Simulation summary

| Compound | Symmetry | Case | Theory | Result | experiment |
|---|---|---|---|---|---|
| cubic BN | F-43m, no. 216 | +1.2% uniaxial strain along [001] | DFT-HSE06 | calculated density 3.517 g/cm3; average nearest-neighbor distance ⟨dNN⟩ 1.561 Å; distance from nitrogen to the closest atom in its first coordination shell 1.561 Å; longest N–X distance (X = first-shell neighbor) 1.561 Å; average transverse strain -0.208 % | unstrained BN (cubic (β), F-43m): density 3480 kg/m³ |
| ScAg2Al3 | P6/mmm | - | DFT-r2SCAN | calculated density 5.302 g/cm3; average nearest-neighbor distance ⟨dNN⟩ 2.727 Å; lattice parameter along the a axis 5.348 Å; c 4.320 Å; ⟨dNN⟩ (Ag site, 6-fold coordination) 2.655 Å | - |
| Sb4AlN5 | R3m | - | DFT-r2SCAN | calculated density 5.086 g/cm3; average nearest-neighbor distance ⟨dNN⟩ 2.069 Å; lattice parameter along the a axis 3.221 Å; c 63.68 Å; ⟨dNN⟩ (Sb site, 4-fold coordination) 2.399 Å | - |
| W2HfMoS8 | P3m1 | - | r2SCAN+rVV10 | calculated density 6.548 g/cm3; average nearest-neighbor distance ⟨dNN⟩ 2.440 Å; lattice parameter along the a axis 3.255 Å; c 24.83 Å; ⟨dNN⟩ (Hf site, 6-fold coordination) 2.486 Å | - |
| cubic TiPdNiGa | F-43m, no. 216 | - | DFT-r2SCAN | calculated density 8.532 g/cm3; average nearest-neighbor distance ⟨dNN⟩ 2.614 Å; lattice parameter along the a axis 6.037 Å; ⟨dNN⟩ (Ga site, 8-fold coordination) 2.614 Å | - |
| FrCs3CuBr3 | Amm2 | - | DFT-r2SCAN | calculated density 3.847 g/cm3; average nearest-neighbor distance ⟨dNN⟩ 3.659 Å; lattice parameter along the a axis 5.190 Å; lattice parameter b 14.76 Å; c 10.43 Å; average distance d_avg from Fr to the 6 nearest atoms 3.707 Å | - |
| hexagonal Ni6SnSb | P-6m2, no. 187 | - | DFT-r2SCAN | calculated density 9.816 g/cm3; average nearest-neighbor distance ⟨dNN⟩ 2.551 Å; lattice parameter along the a axis 5.234 Å; c 4.226 Å; ⟨dNN⟩ (Sn site, 12-fold coordination) 2.624 Å | - |
| cubic AlSb | - | -2.4% biaxial strain in the (001) plane | DFT-r2SCAN | calculated density 4.291 g/cm3; average nearest-neighbor distance ⟨dNN⟩ 2.655 Å; distance from antimony to the closest atom in its first coordination shell 2.655 Å; longest Sb–X distance (X = first-shell neighbor) 2.655 Å; strain component in the direction normal to (001) 2.233 % | unstrained AlSb (cubic, F-43m): density 4.26 g/cm³ (298 K) |
| monoclinic Pb3HgTe4 | Pm, no. 6 | - | DFT-r2SCAN | calculated density 6.778 g/cm3; average nearest-neighbor distance ⟨dNN⟩ 2.993 Å; lattice parameter along the a axis 6.620 Å; lattice parameter b 4.752 Å; c 10.38 Å; ∠(a, c) of the conventional cell 90.72 ° | - |
| half-Heusler LiZnAs | - | -1% uniaxial strain along [110] | DFT-r2SCAN | calculated density 4.778 g/cm3; average nearest-neighbor distance ⟨dNN⟩ 2.545 Å; distance from lithium to the closest atom in its first coordination shell 2.546 Å; longest Li–X distance (X = first-shell neighbor) 2.558 Å; average transverse strain 0.184 % | unstrained LiZnAs (zincblende, F-43m): density 4.58 g/cm³ |
| monoclinic GaAlP2 | Cm, no. 8 | - | DFT-r2SCAN | calculated density 3.225 g/cm3; average nearest-neighbor distance ⟨dNN⟩ 2.364 Å; lattice parameter along the a axis 14.34 Å; lattice parameter b 3.856 Å; c 6.674 Å; ∠(a, c) of the conventional cell 117.7 ° | - |
| tetragonal LaCu2BiO2Te2 | P4mm, no. 99 | - | DFT-PBEsol | calculated density 8.178 g/cm3; average nearest-neighbor distance ⟨dNN⟩ 2.485 Å; lattice parameter along the a axis 4.078 Å; c 9.305 Å; ⟨dNN⟩ (Te site, 4-fold coordination) 2.619 Å | - |
| BaBi | P-6m2 | - | DFT-r2SCAN | calculated density 6.257 g/cm3; average nearest-neighbor distance ⟨dNN⟩ 3.400 Å; lattice parameter along the a axis 5.526 Å; c 6.952 Å; mean distance between the Bi site and its first-shell neighbors 3.165 Å | - |
| orthorhombic KLaZr2O6 | Imm2, no. 44 | - | DFT-HSE06 | calculated density 5.466 g/cm3; average nearest-neighbor distance ⟨dNN⟩ 2.165 Å; lattice parameter along the a axis 5.848 Å; lattice parameter b 8.156 Å; c 5.815 Å; ⟨dNN⟩ (Zr site, 6-fold coordination) 2.100 Å | - |
| tetragonal AgAu5TaNbS8 | P-4m2, no. 115 | - | DFT-r2SCAN | calculated density 6.412 g/cm3; average nearest-neighbor distance ⟨dNN⟩ 2.410 Å; lattice parameter along the a axis 8.367 Å; c 6.004 Å; average distance d_avg from Ag to the 4 nearest atoms 2.532 Å; average distance d_avg from Au to the 4 nearest atoms 2.506 Å | - |
| orthorhombic NbTiVSi6 | Fmm2, no. 42 | - | DFT-PBEsol | calculated density 4.857 g/cm3; average nearest-neighbor distance ⟨dNN⟩ 2.589 Å; lattice parameter along the a axis 4.516 Å; lattice parameter b 8.051 Å; c 13.55 Å; ⟨dNN⟩ (Nb site, 14-fold coordination) 2.806 Å | - |
| trigonal RbAu3S2 | P-3m1, no. 164 | - | DFT-HSE06 | calculated density 6.672 g/cm3; average nearest-neighbor distance ⟨dNN⟩ 2.575 Å; lattice parameter along the a axis 6.263 Å; c 5.426 Å; ⟨dNN⟩ (Rb site, 18-fold coordination) 4.038 Å | - |
| Pd3HgO6 | Cmmm | - | DFT-r2SCAN | calculated density 8.757 g/cm3; average nearest-neighbor distance ⟨dNN⟩ 2.026 Å; lattice parameter along the a axis 7.277 Å; lattice parameter b 10.33 Å; c 3.108 Å; ⟨dNN⟩ (Hg site, 8-fold coordination) 2.446 Å | - |
| trigonal Sr3SeTe2 | P-3m1, no. 164 | - | DFT-r2SCAN | calculated density 4.667 g/cm3; average nearest-neighbor distance ⟨dNN⟩ 3.263 Å; lattice parameter along the a axis 4.639 Å; c 11.40 Å; ⟨dNN⟩ (Sr site, 6-fold coordination) 3.285 Å | - |
| Sn3CSi6 | Cm | - | DFT-r2SCAN | calculated density 4.099 g/cm3; average nearest-neighbor distance ⟨dNN⟩ 2.258 Å; lattice parameter along the a axis 13.07 Å; lattice parameter b 3.942 Å; c 9.662 Å; ∠(a, c) of the conventional cell 119.1 ° | - |
| trigonal TiCo5S6 | P-31m, no. 162 | - | DFT-r2SCAN | calculated density 5.739 g/cm3; average nearest-neighbor distance ⟨dNN⟩ 2.319 Å; lattice parameter along the a axis 5.752 Å; c 5.402 Å; average distance d_avg from Ti to the 6 nearest atoms 2.417 Å; average distance d_avg from Co to the 6 nearest atoms 2.332 Å | - |
| V2O5 | C2/m | - | DFT-PBEsol | calculated density 3.064 g/cm3; average nearest-neighbor distance ⟨dNN⟩ 1.698 Å; lattice parameter along the a axis 7.580 Å; lattice parameter b 6.241 Å; c 5.090 Å; ∠(a, c) of the conventional cell 125.0 ° | V2O5 (Pmmn): density 3.36 g/cm³ (293 K) |
| Heusler MnRh2Sn | - | - | DFT-r2SCAN | calculated density 10.31 g/cm3; average nearest-neighbor distance ⟨dNN⟩ 2.708 Å; lattice parameter along the a axis 6.253 Å; ⟨dNN⟩ (Sn site, 8-fold coordination) 2.708 Å | a = 6.252 Å (diffraction) |
| monoclinic Fe10SiGe | C2/m, no. 12 | - | DFT-PBEsol | calculated density 8.364 g/cm3; average nearest-neighbor distance ⟨dNN⟩ 2.399 Å; lattice parameter along the a axis 11.85 Å; lattice parameter b 3.949 Å; c 6.845 Å; ∠(a, c) of the conventional cell 125.2 ° | - |
| tetragonal In2SiS | I-42d, no. 122 | - | DFT-r2SCAN | calculated density 4.426 g/cm3; average nearest-neighbor distance ⟨dNN⟩ 2.583 Å; lattice parameter along the a axis 5.965 Å; c 12.22 Å; average distance d_avg from In to the 4 nearest atoms 2.605 Å | - |
| orthorhombic AgTlSSe | I212121, no. 24 | - | DFT-r2SCAN | calculated density 6.421 g/cm3; average nearest-neighbor distance ⟨dNN⟩ 2.576 Å; lattice parameter along the a axis 5.958 Å; lattice parameter b 6.120 Å; c 12.01 Å; ⟨dNN⟩ (Tl site, 4-fold coordination) 2.633 Å | - |
| tetragonal InAl4Sb5 | I-4, no. 82 | - | DFT-r2SCAN | calculated density 4.530 g/cm3; average nearest-neighbor distance ⟨dNN⟩ 2.689 Å; lattice parameter along the a axis 9.876 Å; c 6.250 Å; ⟨dNN⟩ (In site, 4-fold coordination) 2.825 Å | - |
| HfTi2C3 | P3m1 | - | DFT-HSE06 | calculated density 6.154 g/cm3; average nearest-neighbor distance ⟨dNN⟩ 2.046 Å; lattice parameter along the a axis 3.413 Å; c 8.296 Å; ⟨dNN⟩ (Ti site, 4-fold coordination) 2.057 Å | - |
| RePd2PtO6 | Cmmm | - | DFT-r2SCAN | calculated density 10.10 g/cm3; average nearest-neighbor distance ⟨dNN⟩ 2.013 Å; lattice parameter along the a axis 6.855 Å; c 3.204 Å | - |
| Au3PSSe3 | Cm | - | DFT-r2SCAN | calculated density 7.739 g/cm3; average nearest-neighbor distance ⟨dNN⟩ 2.284 Å; lattice parameter along the a axis 9.886 Å; lattice parameter b 7.865 Å; c 6.576 Å; ∠(a, c) of the conventional cell 131.6 ° | - |
| InB3As2SbP | Pm | - | DFT-r2SCAN | calculated density 4.931 g/cm3; average nearest-neighbor distance ⟨dNN⟩ 2.113 Å; lattice parameter along the a axis 6.350 Å; lattice parameter b 3.485 Å; c 7.209 Å; ∠(a, c) of the conventional cell 108.2 ° | - |
| orthorhombic In5GaP6 | C222, no. 21 | - | DFT-r2SCAN | calculated density 4.636 g/cm3; average nearest-neighbor distance ⟨dNN⟩ 2.483 Å; lattice parameter along the a axis 5.830 Å; lattice parameter b 17.48 Å; c 5.831 Å; ⟨dNN⟩ (P site, 4-fold coordination) 2.526 Å | - |